Calculated properties

| Formula | Space group | Case | Method | Remark | Result | observed |
|---|---|---|---|---|---|---|
| cubic CsPbBr3 | Pm-3m | - | PBE+D3(BJ) | - | electron effective mass m* 0.21 mₑ | - |
| Si3GeSn2 | No. 44 | - | GLLB-SC | - | electron effective mass m* 0.27 mₑ | - |
| rock-salt YSb | No. 225 | point defect La_Y, substituted fraction x = 1/16 | DFT (PBE) | doubtful: it includes the strain energy of another functional's geometry | substitutional energy 0.03 eV | - |
| ordered Ga0.5Al0.5P | No. 156 | point defect Hg_Al, substituted fraction x = 1/9 | DFT (PBEsol) | - | lattice constant a 3.849 angstrom; unit-cell parameter c 6.380 angstrom; ⟨dNN⟩ (dopant site, 4-fold coordination) 2.492 angstrom; volume change per atom 0.889 % | - |
| cubic SrSnO3 | No. 221 | - | rigid-ion Morse (force field) | - | Hill shear modulus 92.97 GPa; VRH Young's modulus 232.5 GPa; elastic stiffness constant C11 288.4 GPa; elastic stiffness constant C12 88.64 GPa; elastic stiffness constant C44 88.63 GPa; νH 0.250 | - |
| TiO2(B) | - | (1 1 0)-oriented surface, 7.1-Å-thick slab | RPBE | - | E_vac − E_VBM 7.10 eV | TiO2 (P42/mnm): ionisation energy 8 eV ((110) face) |
| Nb2MoN3 | No. 187 | point defect S_N (next to 3 Mo and 3 Nb), substituted fraction x = 1/12 | DFT (PBEsol) | - | lattice constant a 2.945 angstrom; unit-cell parameter c 8.605 angstrom; ⟨dNN⟩ (dopant site, 6-fold coordination) 2.323 angstrom; volume change per atom 3.602 % | - |
| Li3Ti2Ni2O8 | No. 12 | - | DFT-LDA | - | lattice constant a 9.830 angstrom; b 5.760 angstrom; unit-cell parameter c 5.771 angstrom | - |
| BiSbSeTe2 | No. 160 | neutral point defect Sb_Se, 35-atom supercell | PBE+D3(BJ) | - | calculated electronic gap between occupied and empty levels 0.000 eV | - |
| SrBiS2F | P4/nmm | sheet, 1 layer | rev-vdW-DF2 | - | cleavage energy 0.56 J/m² | - |
| KPbP | No. 74 | - | r2SCAN+rVV10 | doubtful | DOS near EF (about ±0.4 eV) 0.234 states/eV per atom | - |
| YSc2In2N5 | No. 166 | - | AM05 | doubtful: it includes the strain energy of another functional's geometry | formation enthalpy -1.00 eV/atom | - |
| (0 1 0)-oriented GaBO2S surface | No. 46 | 18.0-Å-thick slab | DFT (PBE) | doubtful: it includes the strain energy of another functional's geometry | surface energy γ 0.37 J/m² | - |
| ordered In0.125Ga0.875Se | No. 156 | neutral point defect V_Ga (site 4 of 7), 48-atom supercell | PBE+D3(BJ) | doubtful | total magnetic moment per cell 0.141 Bohr magnetons; maximum site-projected spin moment 0.006 Bohr magnetons | - |
| tetragonal SrC2 | I4/mmm | La substituting for Sr, 1 in 8 | WC | - | calculated largest gap near EF 1.249 eV; calculated electronic gap between occupied and empty levels 0.000 eV | - |
| WMo3S8 | Cm | - | r2SCAN+D3(BJ) | - | hole conductivity effective mass (directional harmonic mean) 0.700 mₑ | - |